NiGe (P4/nmm), on the lattice of NiSi
functional: LAK
calculated band gap: 0.00 eV

chalcopyrite zinc germanium diarsenide, biaxial ε_∥ = +3.6%, (110) plane
functional: DFT-HSE06
calculated band gap: 0.45 eV
expt.: unstrained ZnGeAs2 (I-42d): band gap 1.15 eV

AuCuPt2 (I4/mmm, no. 139)
functional: r2SCAN+SOC
calculated band gap: 0.00 eV

Na2KPOS3 (Cm, no. 8)
functional: revM06
calculated band gap: 5.60 eV

LiRbH2Cl4 (I422, no. 97)
functional: DFT-PBEsol
calculated band gap: 4.76 eV

rocksalt zirconium(III) nitride (Fm-3m, no. 225), biaxial ε_∥ = +0.8%, (110) plane
functional: r2SCAN+SOC
calculated band gap: 0.00 eV
expt.: unstrained ZrN (NaCl type, Fm-3m): band gap 0 eV (a metal, no gap)

TiHf2SiO8 (I-4m2, no. 119)
functional: DFT-r2SCAN
calculated band gap: 4.24 eV

Sn2SiSe6 (R-3, no. 148)
functional: HSE06+D3(BJ)
calculated band gap: 1.05 eV

LuKTe2 (R-3m, no. 166), constrained to the KSmTe2 lattice
functional: DFT-PBEsol
calculated band gap: 1.51 eV

Mg2CaAs2O8 (P-3, no. 147), constrained to the CaMg2P2O8 lattice
functional: DD-RSH-CAM
calculated band gap: 8.74 eV

TlMgRbF4 (I4mm, no. 107), biaxial ε_∥ = +2.4%, (001) plane
functional: DFT-HSE06
calculated band gap: 5.52 eV

MgSe (R3m)
functional: DFT-HSE06
calculated band gap: 3.65 eV
expt.: MgSe (zinc blende, F-43m): band gap 4.05 eV (300 K)

SrPbS2 (R-3m)
functional: DFT-PBEsol
calculated band gap: 1.65 eV

anatase (titanium(IV) oxide), biaxial ε_∥ = +0.8%, (001) plane
functional: MS2
calculated band gap: 2.43 eV
expt.: unstrained TiO2 (anatase, I41/amd): band gap 3.2 eV

Si2N2O (disilicon dinitride oxide) (Cmc21, no. 36), biaxial ε_∥ = +3%, (001) plane
functional: B1WC
calculated band gap: 6.09 eV

Pb4BeS5 (Immm, no. 71)
functional: DFT-HSE06
calculated band gap: 0.23 eV

SrBaSTe (R3m, no. 160)
functional: optPBE-vdW
calculated band gap: 1.69 eV

ZnAu2Sn (Fm-3m)
functional: DFT-r2SCAN
calculated band gap: 0.00 eV

wurtzite zinc monosulfide (P63mc, no. 186), under +4.5% shear between [1-100] and [0001]
functional: HISS
calculated band gap: 3.91 eV
expt.: unstrained ZnS (2H, P63mc): band gap 3.91 eV (2 K, gap at Gamma)

HgSe (mercury(II) selenide) (Pnma, no. 62), biaxial ε_∥ = -2.25%, (100) plane
functional: HSE06+D3(BJ)
calculated band gap: 0.73 eV
expt.: unstrained HgSe (F-43m): band gap 0.0 eV (zero-gap material)

Ti8CO (Fm-3m, no. 225)
functional: WC
calculated band gap: 0.00 eV

Al3NPAs (Imm2, no. 44), ε_[010] = +0.5%, uniaxial
functional: r2SCAN0
calculated band gap: 2.16 eV

GaRhS (Pmn21, no. 31)
functional: DFT-HSE06
calculated band gap: 0.82 eV

HgNa2Te2 (I4/mmm, no. 139)
functional: DFT-HSE06
calculated band gap: 1.64 eV

AgBS2 (I-42d, no. 122), biaxial ε_∥ = -3%, (001) plane
functional: DFT-PBEsol
calculated band gap: 1.91 eV

AlCuMg (Imma, no. 74), pressure: 20 GPa
functional: DFT-HSE06
calculated band gap: 0.00 eV

MgAuCu2 (I-4m2)
functional: DFT-HSE06
calculated band gap: 0.00 eV

Al5PAs3Sb (R3m, no. 160)
functional: DFT-PBEsol
calculated band gap: 0.34 eV

Cs4Na4PoTe3 (I4mm)
functional: DFT-HSE06
calculated band gap: 2.59 eV

La4PAsSb2 (P2/m, no. 10), ε_[001] = -1%, uniaxial
functional: DFT-r2SCAN
calculated band gap: 0.00 eV

Zn2Mg3S3Se2 (R3m, no. 160), pressure: 1 GPa
functional: CAM-B3LYP
calculated band gap: 5.86 eV

Si2CSn (Fmm2, no. 42), biaxial ε_∥ = +1.5%, (010) plane
functional: HISS
calculated band gap: 0.67 eV